First-principles data

pyrochlore Y2Mo2O7 (+2% biaxial strain in the (001) plane, other dimensions held) was studied in DFT-HSE06, where its theoretical E_gap equals 0.00 eV.
Within M06, ordered In0.25Ga0.75Te0.5Se0.5 (Cm, no. 8) (remark: doubtful: the result may owe much to the strain of another method's geometry) is found to have a theoretical E_gap of 1.48 eV.
Within DFT-HSE06, K2LiP (potassium lithium phosphide) (Cmcm, no. 63) is found to have a theoretical E_gap of 1.55 eV.
Experiment gives La4Ti3O12 (R-3) a band gap of 3.95 eV (powder, diffuse reflectance onset). Within EV93, La4Ti3O12 (R-3) is found to have a theoretical E_gap of 3.14 eV.
Within DFT-r2SCAN, MgPd4O8 (magnesium palladium oxide) (R-3m, no. 166) (+2.4% shear strain between [11-20] and [1-100]) is found to have a theoretical E_gap of 0.00 eV.
MnCo3Pd intermetallic (Imm2, no. 44) (-3.6% biaxial strain in the (010) plane) was studied in DFT-r2SCAN, where its theoretical E_gap equals 0.00 eV.
Within BEEF-vdW, WMo2Se2Te4 (P3m1, no. 156) is found to have a theoretical E_gap of 0.53 eV.
MoS2 (molybdenum sulfide) (P-6m2, no. 187) was studied in r2SCANh, where its theoretical E_gap equals 1.80 eV.
When unstrained CuSiO3 (dehydrated dioptase, R-3) is measured, the band gap is 3.52 eV (powder, 300 K, UV-VIS reflectance). Within r2SCAN+rVV10, CuSiO3 (Pmma, no. 51) (-2.4% biaxial strain in the (001) plane, other dimensions held) (remark: not the ground state) is found to have a theoretical E_gap of 1.28 eV.
BaLa2O4 (barium lanthanum oxide) (Cmcm, no. 63) (+0.75% uniaxial strain along [100]) was studied in vdW-DF2, where its theoretical E_gap equals 2.81 eV.
Within mTASK, AuInS2 (gold indium sulfide) (Pna21, no. 33) is found to have a theoretical E_gap of 2.88 eV.
Within TASK, ordered AgSn0.5Si0.5Te2 (P1, no. 1) is found to have a theoretical E_gap of 0.46 eV.
CdCuGe2P3As (P1) was studied in DFT-HSE06, where its theoretical E_gap equals 0.00 eV.
PtHgF6 (platinum mercury fluoride) (R-3, no. 148) (on the lattice of NiHgF6) was studied in AM05, where its theoretical E_gap equals 1.82 eV.
Within HSE06+D3(BJ), C6H2F4 (P21/c, no. 14) (at 2 GPa) is found to have a theoretical E_gap of 4.83 eV.
IrAsTe (Pca21) (-2.25% uniaxial strain along [010]) was studied in WC, where its theoretical E_gap equals 0.62 eV.
CdIn4Se7 (cadmium indium selenide) (C2/c, no. 15) (on the lattice of CdGa4Se7) was studied in r2SCANh, where its theoretical E_gap equals 1.47 eV.
Experimentally, CuNbO3 (C2/m) has a band gap of 1.89 eV (powder, diffuse reflectance). Within DFT-HSE06, CuNbO3 (copper niobium oxide) (R-3, no. 148) is found to have a theoretical E_gap of 2.37 eV.
Within DFT-HSE06, ordered Hf0.5Zr0.5V3Ge2 (Amm2, no. 38) (-2.4% biaxial strain in the (001) plane) is found to have a theoretical E_gap of 0.00 eV.
V6TeSe (P3) was studied in DFT-HSE06, where its theoretical E_gap equals 0.00 eV.
Ca2Ga2O5 (calcium gallium oxide) (Ima2, no. 46) (-2.4% uniaxial strain along [010]) was studied in DFT-HSE06, where its theoretical E_gap equals 4.11 eV.
Within DD-PBE0, FrK2Ag3Sb2 (francium potassium silver antimonide) (R-3m, no. 166) is found to have a theoretical E_gap of 1.50 eV.
Ni2Ag6In intermetallic (Immm, no. 71) was studied in DFT-HSE06, where its theoretical E_gap equals 0.00 eV.
Within HISS, CH5NSe2 (Pc, no. 7) (at 4 GPa) is found to have a theoretical E_gap of 1.65 eV.
In experiments on unstrained Cr (Im-3m), the band gap is 0 eV (a metal, no gap). Cr (Im-3m) (+1% biaxial strain in the (001) plane) was studied in TPSS, where its theoretical E_gap equals 0.00 eV.
Within AM05, Rb2O (rubidium oxide) (I41/amd, no. 141) is found to have a theoretical E_gap of 0.00 eV.
Within HSE06+D3(BJ), 1T-ZrTe2 (P-3m1, no. 164) (+3.6% shear strain between [11-20] and [1-100]) is found to have a theoretical E_gap of 0.00 eV.
Within DFT-HSE06, MnAlSi (Pnma) is found to have a theoretical E_gap of 1.98 eV.
Within DFT-r2SCAN, Ca4Ti3O10 (calcium titanium oxide) (I4/mmm, no. 139) (at 5 GPa) is found to have a theoretical E_gap of 2.35 eV.
TiSe3 (titanium selenide) (Cmcm, no. 63) (+1.2% biaxial strain in the (010) plane) was studied in HSE06+D3(BJ), where its theoretical E_gap equals 0.45 eV.
Within DD-RSH-CAM, C19H14F6N2 (P-1, no. 2) (at 1 GPa) is found to have a theoretical E_gap of 4.41 eV.
Within DFT-PBEsol, LaAgAuGa2 (P4/nmm) (on the lattice of LaRhAuGa2) is found to have a theoretical E_gap of 0.00 eV.